Simulation summary

Calculations on Ba2InNbO6 [P4/mmm, No. 123] (+1% biaxial strain parallel to (001)) with revPBE yield an average electron effective mass of 0.45 m_e.
Calculations on AlB5N6 [Amm2, No. 38] (under an applied pressure of 4 GPa) with GFN1-xTB (tight binding) yield an average electron effective mass of 1.12 m_e.
With PW91, we obtain for BiBr12Cs4Ta [P-3m1, No. 164] (remark: doubtful) an average electron effective mass of 2.43 m_e.
With GGA-PBE, we obtain for O5WZr [P1, No. 1] an average electron effective mass of 1.90 m_e.
With LDA, we obtain for a nanosheet of GeS2Se2Sn (uniaxial strain of +1.2% parallel to the shortest primitive vector) an average electron effective mass of 0.33 m_e.
Calculations on BiLi5O [F-43m, No. 216] (under an applied pressure of 4 GPa) with PBE+D3(BJ) yield an average electron effective mass of 0.07 m_e.
Calculations on Li2BiNbO6 [R-3] with TPSS yield an average electron effective mass of 0.68 m_e.
Calculations on HfSi7C8 [R3m] with GGA-PBE yield an average electron effective mass of 0.52 m_e.
With AM05, we obtain for BLiS2 [R3m, No. 160] an average electron effective mass of 0.45 m_e.
Experiment gives ZnS (P63mc) an electron mass of 0.28 m_e (experimental value quoted from Madelung's 1992 compilation). With TPSS, we obtain for wurtzite ZnS [P63mc] an average electron effective mass of 0.19 m_e.
Calculations on CdS2Zn [Pm, No. 6] (+1.5% (001) biaxial strain, out-of-plane dimension fixed) with PBE+D3(BJ) yield an average electron effective mass of 0.14 m_e.
With LDA, we obtain for Mo3Te8W [Imm2, No. 44] (-1.5% biaxial strain parallel to (010)) (remark: doubtful) an average electron effective mass of 0.43 m_e.
Calculations on GaAlO3 [R3c] with PBE+D3(BJ) yield an average electron effective mass of 0.33 m_e.
Calculations on CdGeMgO6Si [R3, No. 146] (-3% biaxial strain parallel to (0001)) with r²SCAN yield an average electron effective mass of 0.35 m_e.
Calculations on Cu2GaS4Y [I-4, No. 82] with LDA yield an average electron effective mass of 0.27 m_e.
With GGA-PBEsol, we obtain for GeO8SiSn2 [Cmm2, No. 35] an average electron effective mass of 0.23 m_e.